Calculated properties

When a two-dimensional (2D) nanosheet of FeI2 (biaxial in-plane strain ε = -2.4%) is calculated with RPBE, the electronic density of states near the Fermi level (within about 0.2 eV) is 1.290 states/eV per atom, the spin polarization around the Fermi energy is -99.99 % and the largest atomic spin magnetic moment is 3.300 Bohr magnetons.
We ran MACE-MPA-0 (machine-learned potential) on IrAl3 (space group P-6m2) and found that its formation enthalpy is -0.33 eV per atom.
We ran DFT-PBEsol on Rb4GaVF12 (space group P-3m1) (+3% uniaxial strain along [0001]) (remark: without LO-TO splitting) and found that its highest-frequency Γ mode without LO–TO splitting is 691 cm-1.
We ran DFT-PBEsol on Li2RhAl (space group #216) (+3.6% [110] uniaxial strain) (remark: doubtful) and found that its energy relative to the unstrained structure is 6.840 meV per atom.
When Fe3Co2Pd (space group #123) is calculated with DFT-PBEsol, the electronic density of states near the Fermi level (within about 0.2 eV) is 0.710 states/eV per atom, the spin polarization around the Fermi energy is -57.85 % and the largest atomic spin magnetic moment is 2.891 Bohr magnetons.
We ran PBE+D3(BJ) on As4S3Te3 (space group #12) (keeping the Sb4S3Te3 lattice) and found that its average nearest-neighbor distance ⟨dNN⟩ is 2.644 angstrom and its As-site bond distance averaged over the first neighbor shell is 2.737 angstrom.
When Ge2STe (space group #129) (external pressure of 3 GPa) is calculated with DFT-r2SCAN, the volume per atom is 22.5 Å³ per atom.
When Sn6C5 (space group #12) is calculated with PBE+D3, the electronic density of states near the Fermi level (within about 0.4 eV) is 0.309 states/eV per atom.
When RbNb2O6 (space group #227) is calculated with DFT-PBE (remark: doubtful: it includes the strain energy of another functional's geometry), the formation enthalpy is -2.47 eV per atom.
We ran DFT-PBE on GaAl2Sb3 (space group Cc) and found that its formation enthalpy is -0.16 eV per atom.
When Sr2ZrNbO6 (space group #123) is calculated with SevenNet-l3i5 (machine-learned potential) (remark: without LO-TO splitting), the highest-frequency Γ mode without LO–TO splitting is 736 cm-1.
When B2 RuAl (space group Pm-3m) (-4.5% uniaxial strain along [001]) is calculated with DFT (LDA), the lowest ω_opt(Γ) (< 0 if imaginary) is 324.8 cm-1.
When PbSb2Te4 (space group R-3m) (+4.5% biaxial strain in the (0001) plane) is calculated with PBEsol0, the computed band-gap energy is 0.74 eV.
When WTaIrPt (space group #25) (external pressure of 8 GPa) is calculated with DFT-r2SCAN, the electronic density of states near the Fermi level (within about 0.2 eV) is 0.620 states/eV per atom and the Fermi-surface average of vF is 4.474 10⁵ m/s.
When Cu2SSe (space group P-6m2) (at 3 GPa) is calculated with DFT-PBE, the electronic density of states near the Fermi level (within about 0.4 eV) is 0.339 states/eV per atom.
We ran rev-vdW-DF2 on WO2Br2 (space group Pmma) (+1% uniaxial strain along [100], other dimensions held) and found that its average nearest-neighbor distance ⟨dNN⟩ is 2.090 angstrom, its shortest O–neighbor distance in the first coordination shell is 1.790 angstrom and its longest O bond length in the first coordination shell is 1.914 angstrom.
When Sc3InN4 (space group #221) is calculated with MACE-MPA-0 (machine-learned potential), the modulus of rigidity (Hill average) is 141.6 GPa, the aggregate Young's modulus Y (VRH) is 340.3 GPa, the C11 is 361.5 GPa, the C12 is 104.4 GPa, the C44 is 151.0 GPa and the isotropic Poisson ratio (VRH) is 0.202.
We ran PET-OMat-S+D3(BJ) (machine-learned potential) on MgCdCl4 (space group #10) and found that its modulus of rigidity (Hill average) is 10.13 GPa, its aggregate Young's modulus Y (VRH) is 26.23 GPa and its isotropic Poisson ratio (VRH) is 0.294.
We ran DFT-PBEsol on WTi3 (space group #10) and found that its calculated density is 8.456 g/cc, its average nearest-neighbor distance ⟨dNN⟩ is 2.678 angstrom, its lattice parameter along the a axis is 2.789 angstrom, its length of lattice vector b is 4.427 angstrom, its c-axis length is 5.332 angstrom and its β angle of the conventional unit cell is 102.3 degrees.
In experiments on unstrained CuCrS2 (R3m), the ordered moment is 2.37 μB (for Cr, by neutron diffraction). We ran DFT-PBEsol on CuCrS2 (space group #160) (under biaxial strain of +2% in the (0001) plane, other dimensions fixed) and found that its largest atomic spin magnetic moment is 2.858 Bohr magnetons, its energy relative to the unstrained structure is 7.752 meV per atom and its average in-plane stress (tensile positive) is 4.034 GPa.
We ran DFT-r2SCAN on FeSi-type RuSi (space group #198) and found that its bulk modulus B0 is 223 GPa.
We ran DFT-PBE on Ni3Sb (space group P63/mmc) and found that its calculated density is 9.501 g/cc, its average nearest-neighbor distance ⟨dNN⟩ is 2.598 angstrom, its lattice parameter along the a axis is 5.301 angstrom, its c-axis length is 4.277 angstrom and its minimum nearest-neighbour distance for Ni is 2.581 angstrom.
We ran DFT-r2SCAN on double perovskite LiSr2ReO6 (space group Fm-3m) (+1% uniaxial strain along [111]) and found that its lattice parameter along the a axis is 7.863 angstrom, its calculated density is 6.345 g/cc, its average nearest-neighbor distance ⟨dNN⟩ is 2.070 angstrom, its shortest Li–neighbor distance in the first coordination shell is 2.061 angstrom, its longest Li bond length in the first coordination shell is 2.061 angstrom and its mean lateral strain ε_lat is -0.208 %.
In experiments on Ca (Fm-3m), the band gap is 0 eV (a metal, no gap). When β-Ca is calculated with PBE+D3, the computed band-gap energy is 0.00 eV.